| formula | symmetry | system | method | cell volume per atom [Å³/atom] | lab value |
|---|---|---|---|---|---|
| ZrTi2Se6 | No. 148 | - | rVV10 | 23.7 | - |
| TaSi | I41/amd | - | optB86b-vdW | 15.5 | - |
| Cr2MoSi | No. 40 | - | HSE12s+SOC | 12.1 | - |
| CuAu-type copper indium sulfide | - | +2% biaxial strain parallel to (100) | PBEsol | 21.2 | unstrained CuInS2 (I-42d): volume 21.04 Å³/atom (diffraction) |
| HfZrPt2Ga4 | Amm2 | - | HSE06 | 16.7 | - |
| Na2Hf2O5 | No. 12 | -0.75% axial strain in the [100] direction | PET-OMat-S (machine-learned potential) | 16.9 | - |
| antifluorite distrontium silicide | - | - | r2SCAN | 37.0 | Sr2Si (Pnma): volume 33.35 Å³/atom (diffraction) |
| ordered Cd0.2Hg0.2Zn0.6S | No. 44 | - | r2SCAN | 21.8 | - |
| Ca4MgTe5 | No. 166 | - | PET-OMAD-S (machine-learned potential) | 30.0 | - |
| Mo2STe3 | P-3m1 | -1% biaxial strain in the (0001) plane | LDA | 21.8 | - |
| SiN3Cl | No. 11 | - | r2SCAN | 19.4 | - |
| PtSeS | No. 156 | - | rVV10 | 20.3 | - |